{"compound": "monoclinic Cu2Ga2GeO6", "space_group": "C2/m, #12", "system": "P = 9 GPa", "method": "optPBE-vdW", "V/N [Å³/atom]": 11.5}
{"compound": "monoclinic GaAlTe2Se", "space_group": "Cc, #9", "method": "DFT-LDA", "V/N [Å³/atom]": 28.0}
{"compound": "trigonal ordered ZnS0.5Te0.5", "space_group": "P3m1, #156", "method": "DFT (PBEsol)", "V/N [Å³/atom]": 23.4}
{"compound": "gamma-trisilicon tetranitride", "space_group": "Fd-3m, #227", "system": "+0.8% [001] uniaxial strain", "method": "MS0", "V/N [Å³/atom]": 8.3, "experimental value": "unstrained Si3N4 (P63/m): volume 10.39 Å³/atom (150 K, diffraction)"}
{"compound": "Pd4SiGe3", "space_group": "Pmm2", "method": "DFT-LDA", "V/N [Å³/atom]": 18.9}
{"compound": "orthorhombic SrAg2SiTe4", "space_group": "I222, #23", "method": "r2SCAN meta-GGA", "V/N [Å³/atom]": 31.1}
{"compound": "monoclinic BaCuAgVS4", "space_group": "C2, #5", "method": "r2SCAN meta-GGA", "V/N [Å³/atom]": 22.8}
{"compound": "orthorhombic ordered CsPbI2Cl0.5Br0.5", "space_group": "Amm2, #38", "method": "r2SCAN meta-GGA", "V/N [Å³/atom]": 45.3}
{"compound": "rhombohedral Ca3Nb2O8", "space_group": "R-3m, #166", "method": "r2SCAN+rVV10", "V/N [Å³/atom]": 14.2}
{"compound": "monoclinic ordered ZnS0.25Se0.25Te0.5", "space_group": "Cm, #8", "system": "-3% [010] uniaxial strain", "method": "PET-OMat-S (machine-learned potential)", "V/N [Å³/atom]": 25.3}
{"compound": "trigonal Ba3Bi2", "space_group": "P-3m1, #164", "method": "rev-vdW-DF2", "V/N [Å³/atom]": 48.1}
{"compound": "tetragonal In2GaP3", "space_group": "I-4m2, #119", "system": "P = 2 GPa", "method": "DFT (PBEsol)", "V/N [Å³/atom]": 22.9}
{"compound": "monoclinic ordered SnS0.4Te0.6", "space_group": "Cm, #8", "method": "SevenNet-0 (machine-learned potential)", "V/N [Å³/atom]": 30.4}
{"compound": "orthorhombic Sn3HfO8", "space_group": "Immm, #71", "method": "r2SCAN meta-GGA", "V/N [Å³/atom]": 12.2}
{"compound": "orthorhombic In5NAs4", "space_group": "Imm2, #44", "method": "DFT (PBEsol)", "V/N [Å³/atom]": 25.1}
{"compound": "tetragonal K2GaH5", "space_group": "P4/mmm, #123", "method": "DFT-LDA", "V/N [Å³/atom]": 13.8}
{"compound": "BaAs3", "space_group": "C2/m", "system": "-0.8% biaxial strain in the (001) plane", "method": "r2SCAN meta-GGA", "V/N [Å³/atom]": 27.8}
{"compound": "Ba3Sc3Ge2SbO14", "space_group": "P321", "method": "DFT (PBEsol)", "V/N [Å³/atom]": 15.4}
{"compound": "S", "space_group": "C2221", "method": "HSE06+D3(BJ)", "V/N [Å³/atom]": 24.2, "experimental value": "S (Fddd): volume 25.78 Å³/atom (diffraction)"}
{"compound": "orthorhombic ordered In0.25Al0.25Ga0.5As", "space_group": "Amm2, #38", "method": "DFT (PBEsol)", "V/N [Å³/atom]": 24.0}
{"compound": "orthorhombic SrCuYS3", "space_group": "Cmcm, #63", "method": "DFT (PBEsol)", "V/N [Å³/atom]": 20.9}
{"compound": "orthorhombic digallium pentatelluride (Ga2Te5)", "space_group": "Cmc21, #36", "method": "HSE06+D3(BJ)", "V/N [Å³/atom]": 29.7}
{"compound": "trigonal NbWSSe3", "space_group": "P3m1, #156", "method": "r2SCAN+D3(BJ)", "V/N [Å³/atom]": 20.6}
{"compound": "Al3InAs4", "space_group": "P-43m", "system": "at 3 GPa", "method": "DFT (PBEsol)", "V/N [Å³/atom]": 23.1}